According to MACE-MPA-0+D3(BJ) (machine-learned potential), AlIn3P2AsSb (P1) (-1% uniaxial strain along [010]) (remark: without LO-TO splitting) has a top optical phonon of 418 cm⁻¹.
According to HSE06 hybrid DFT, BiInO3 (Pna21) (+0.5% biaxial strain in the (010) plane) (remark: without LO-TO splitting) has a top optical phonon of 604 cm⁻¹.
According to r2SCAN meta-GGA, ReIr5 (Cmmm) (remark: without LO-TO splitting) has a top optical phonon of 207 cm⁻¹.
According to HISS, Cu2Ge (Fm-3m) (remark: without LO-TO splitting) has a top optical phonon of 218 cm⁻¹.
According to r2SCAN meta-GGA, lithium metastannate (Cmmm) (+2.4% uniaxial strain along [100], other dimensions held) (remark: without LO-TO splitting) has a top optical phonon of 625 cm⁻¹.
According to DFT (PBEsol), In2AlAs2Bi (Imm2) (remark: without LO-TO splitting) has a top optical phonon of 313 cm⁻¹.
At the SevenNet-0+D3(BJ) (machine-learned potential) level, ordered Sn0.5Si0.125Ge0.375 (Cm) (+1% uniaxial strain along [001]) (remark: without LO-TO splitting) shows a top optical phonon of 319 cm⁻¹.
According to r2SCAN meta-GGA, ordered Sc0.4In0.2Ga0.4N (C2/m) (remark: without LO-TO splitting) has a top optical phonon of 671 cm⁻¹.
According to r2SCAN meta-GGA, SrCuO6I (P312) (+1.5% uniaxial strain along [1-100]) (remark: without LO-TO splitting) has a top optical phonon of 703 cm⁻¹.
At the DFT (PBEsol) level, BaTl2S4 (Cccm) (remark: without LO-TO splitting) shows a top optical phonon of 316 cm⁻¹.
At the DFT (PBEsol) level, Ga4Al3NAs6 (R3m) (remark: without LO-TO splitting) shows a top optical phonon of 575 cm⁻¹.
At the rev-vdW-DF2 level, Cd2ZnSeTe2 (I-4m2) (+3.6% shear strain between [001] and [100]) (remark: without LO-TO splitting) shows a top optical phonon of 171 cm⁻¹.
In experiments on NiSi (Pnma), the highest zone-centre phonon is 398 cm⁻¹ (film, Raman scattering at room temperature). At the DFT (PBEsol) level, B20 nickel monosilicide (P213) (-2% biaxial strain in the (001) plane) (remark: without LO-TO splitting) shows a top optical phonon of 396 cm⁻¹.
According to PET-OMAD-S (machine-learned potential), LuMoO4Br (P-1) (+0.8% uniaxial strain along [001]) (remark: without LO-TO splitting) has a top optical phonon of 913 cm⁻¹.
According to r2SCAN meta-GGA, Cd2HgS3 (P63mc) (remark: without LO-TO splitting) has a top optical phonon of 292 cm⁻¹.
According to HSE06 hybrid DFT, MoNiGe (P-6m2) (remark: without LO-TO splitting) has a top optical phonon of 279 cm⁻¹.